Simulation summary

mTASK run on InClBr2 (space group P1), sheet, 2 monolayers finished: calculated E_g = 4.6 eV
hybrid DFT (HSE06) run on Cs2SnBr4I2 (space group I4/mmm), (100)-oriented surface, 7.9 Å thick layer finished: calculated E_g = 2.4 eV [expt.: Cs2SnBr4I2 (alloy, Fm-3m): band gap 1.63 eV (film, from diffuse reflectance spectra)]
DFT (LDA) run on Ge3Si (space group I-42d), (110) surface, 15.9 Å film, hydrogen-capped finished: calculated E_g = 0.8 eV
DFT-PBEsol run on Ag3AsS4 (space group Pmn2_1) finished: calculated E_g = 0.3 eV
r2SCAN+SOC run on RuIr3 (space group P4/mmm), (110) surface, 3.8 Å film finished: calculated E_g = 0.0 eV
HSE12s run on Ni2SnSb (space group P-6m2), (11-20) surface, 9.8 Å film finished: calculated E_g = 0.0 eV
DFT (r2SCAN) run on SrPbAl2O6 (space group Fm-3m) finished: calculated E_g = 0.0 eV
hybrid DFT (HSE06) run on RuNi2Cu2 (space group R-3m), (11-20)-oriented surface, 7.7 Å thick layer finished: calculated E_g = 0.0 eV
HSE12s run on Fe5AlSi4 (space group P4/mmm) finished: calculated E_g = 0.0 eV
r2SCAN+D3(BJ) run on ZrSe3 (space group P21/m), sheet, 1 layer finished: calculated E_g = 0.9 eV [expt.: bulk ZrSe3 (ZrSe3 type, P21/m): optical gap 1.25 eV]
DFT (r2SCAN) run on ordered Mg0.2Zn0.8Se (space group I-4), (100)-oriented surface, 4.5 Å thick layer finished: calculated E_g = 2.5 eV
HSEsol run on Hf3Zn2In, (101) film, about 12 Å thick ({301} on the underlying tetragonal axes), with Al for the outermost Zn finished: calculated E_g = 0.0 eV
DFT-PBEsol run on Zr3N2 (space group R3m), (11-20)-oriented surface, 8.0 Å thick layer finished: calculated E_g = 0.0 eV
hybrid DFT (HSE06) run on Zr2MoRh (space group Fm-3m), (110)-oriented surface, 9.2 Å thick layer finished: calculated E_g = 0.0 eV
DFT-PBEsol run on Zr2Ti3Ni2 (space group C2/m), (010)-oriented surface, 9.7 Å thick layer finished: calculated E_g = 0.0 eV
hybrid DFT (HSE06) run on V5Mo4 (space group I4/mmm), (110)-oriented surface, 19.3 Å thick layer finished: calculated E_g = 0.0 eV
hybrid DFT (HSE06) run on AuZn5 (space group P2_1/m) finished: calculated E_g = 0.0 eV
hybrid DFT (HSE06) run on Ba2Na2SeSF2 (space group Imma) finished: calculated E_g = 4.0 eV
HISS run on Sc6Zn5Si (space group Cmmm) finished: calculated E_g = 0.0 eV
hybrid DFT (HSE06) run on Sr3PtIn3Sn2 (space group P-62m) finished: calculated E_g = 0.0 eV
HSE12 run on Zr6MnZn5 (space group Immm) finished: calculated E_g = 0.0 eV
hybrid DFT (HSE06) run on Ga2AlN2P (space group C2) finished: calculated E_g = 0.7 eV
HSE06+D3 run on WMoSTe2Se (space group Pm) finished: calculated E_g = 1.4 eV
DFT (LDA) run on CrB-type SrGe (space group Cmcm), (001) surface, 18.6 Å film finished: calculated E_g = 0.0 eV